Computed values

Crystal; Space group; Case; experiment; Functional; Remark; Net moment [μB per atom]
Fe5Pd5B2; F-43m; -; -; PBE; -; 1.15
MnPd2Al; Fm-3m; on the lattice of MnCu2Al; -; PBEsol; -; 0.96
CsCl-type AuTi; -; -; -; MS2; -; 0.53
FeO; Fm-3m; +1.5% axial strain in the [111] direction; -; PBEsol; -; 2.00
Fe5Co6Pt2Ni; P4mm; -1.5% uniaxial strain along [110]; -; PBEsol; -; 1.79
Nd2S2Te; P-3m1; -; -; PBE; -; 1.20
TiPt2SeTe5; P3m1; -; -; PBE+D3(BJ); -; 0.05
Fe3NiO4; Pmmm; (001) plane strained biaxially by +2%; -; PBEsol; doubtful; 1.55
O3-NaCrO2; R-3m; at the lattice parameters of NaMoO2; -; r2SCAN; -; 0.75
In2MnPbTe4; I-42m; -; -; HSE03; -; 0.00
MnCl2; C2/m; -3.6% biaxial (001) strain at constant perpendicular cell length; -; rVV10; -; 0.00
W4CoAg; R-3m; -; -; PBEsol; -; 0.06
MnCoNi6; R-3m; -; -; PBE; -; 1.06
cubic perovskite BaRuO3; Pm-3m; at p = 6 GPa; BaRuO3 (3C cubic perovskite, Pm-3m) at ambient pressure: saturation moment per atom = 0.16 μB; optB86b-vdW; -; 0.22
Ca2MnSi2O7; P-42_1m; -; -; r2SCAN; -; 0.00
CoNi; P6_3/mmc; at the lattice parameters of CoCu; unstrained CoNi (Fm-3m): saturation moment per atom = 1.2 μB (extrapolated to 0 K and infinite field, magnetic induction); r2SCAN; -; 1.25
AgPd2FeO4; C2/m; -; -; PBEsol; -; 0.23
Y2FeAlO6; Fm-3m; at p = 5 GPa; -; LAK; -; 0.10
Fe2Te3; P-31c; -; -; LDA; -; 0.37
cattierite (CoS2); -; -; saturation moment per atom = 0.28 μB (ground state); PBEsol; -; 0.28
MnFePd; Fmm2; -; -; RPBE; -; 0.00
ScCoO3; P6_3/mmc; at p = 3 GPa; -; PBE; -; 0.33
ilmenite-type SnMnO3; -; at p = 5 GPa; -; r2SCAN+rVV10; -; 0.00
MnTe; P63/mmc; at 1 GPa; -; LDA; -; 0.00
Rb3MnZn2F9; P6_3/mmc; -; -; PBE+U; -; 0.33
CuCoNi2; F-43m; -; -; r2SCAN; -; 0.75
CoNi2Cu2; R3m; at p = 10 GPa; -; PBEsol; -; 0.42
Mn3Pd; P-6m2; -; -; revPBE; doubtful; 0.41
Ni4Cu3Sn7; P3m1; -; -; PBE; -; 0.02
MnCu4Ni3O8; R-3m; -; -; PBE+U; -; 0.44
V3Os3GeSi2; Ima2; -; -; PBE; -; 0.20
Co3Fe; C2/m; -; -; WC; -; 1.79